Q: What does r2SCAN+rVV10 give for Ag2HgGeSe2S2 (C2, #5)?
A: The calculated direct band gap is 0.51 eV and the calculated band gap with SOC is 0.50 eV.

Task: estimate the r2SCAN result for Ag2AlBSe4 (I-4, #82).
Answer: calculated direct band gap 1.86 eV

Q: What does r2SCAN give for BaHo2PdO5 (P4/mbm) (remark: 4f levels left out)?
A: The calculated direct band gap is 2.59 eV.

Task: estimate the r2SCAN+U result for MnTiO4 (P21/c).
Answer: calculated direct band gap 1.37 eV

Task: estimate the r2SCAN+U result for La2NiPdO6 (P21/c).
Answer: calculated direct band gap 1.74 eV

Q: What does r2SCAN give for AlGeO3 (P-31m)?
A: The calculated direct band gap is 4.10 eV.

Task: estimate the r2SCAN result for BaAlGeH (P3m1).
Answer: calculated direct band gap 1.42 eV

Task: estimate the r2SCAN result for MgInF5 (C2/c, #15).
Answer: calculated direct band gap 5.60 eV

Task: estimate the r2SCAN result for SrSi(PO4)2 (C2/m, #12).
Answer: calculated direct band gap 6.45 eV

Task: estimate the r2SCAN result for AgGaSiS4 (I-4, #82).
Answer: calculated direct band gap 3.19 eV

In the lab, Li2O2 (P63/mmc) shows an optical gap of 3.0 eV (powder, 295 K, UV/Vis diffuse reflectance).
Q: What does r2SCAN give for hexagonal Li2O2 (P63/mmc)?
A: The calculated direct band gap is 2.83 eV.

Task: estimate the r2SCAN result for KLi3PbO4 (P-1).
Answer: calculated direct band gap 2.11 eV and calculated band gap with SOC 2.11 eV